First-principles data

| crystal | space group | system | functional | remark | calculated bandgap energy [eV] | measured |
|---|---|---|---|---|---|---|
| W3MoS8 | Imm2 | +0.75% shear strain between [100] and [010] | GFN1-xTB (tight binding) | - | 1.78 | Mo0.25W0.75S2 (alloy, P63/mmc): optical gap = 1.9 eV (1 layer, reflectance contrast at room temperature) |
| rhombohedral ordered Na$_{0.5}$Li$_{0.5}$Ta$_{0.5}$Nb$_{0.5}$Se$_{3}$ | R3 | - | PBE0@PBE | - | 1.93 | - |
| vacancy-ordered double perovskite potassium hexachlorotitanate | - | -1.6% uniaxial strain along [110] | LDA | - | 1.90 | - |
| monoclinic ordered PbS$_{0.5}$Se$_{0.25}$Te$_{0.25}$ | P2/m | -1% biaxial strain in the (001) plane | LDA | doubtful: the gap is so narrow that the bands may be crossed or inverted | 0.08 | - |
| trigonal ordered GaSe$_{0.875}$S$_{0.125}$ | P3m1 | +1% biaxial strain in the (0001) plane | PBE+D3(BJ) | - | 0.59 | - |
| trigonal WSSe | P-3m1 | +1.5% uniaxial strain along [11-20], other dimensions held | GW (G0W0 from PBE) | - | 1.13 | WSSe (P3m1): optical gap = 1.84 eV (film, 1 layer, photoluminescence band centre) |
| TiZrNTe2 | - | sheet, -0.75% biaxial strain in its plane | PBEsol | - | 0.00 | - |
| cubic perovskite strontium stannate | - | +2% uniaxial strain along [001], other dimensions held | PBEsol | - | 0.62 | unstrained SrSnO3 (Pnma): band gap = 4.16 eV |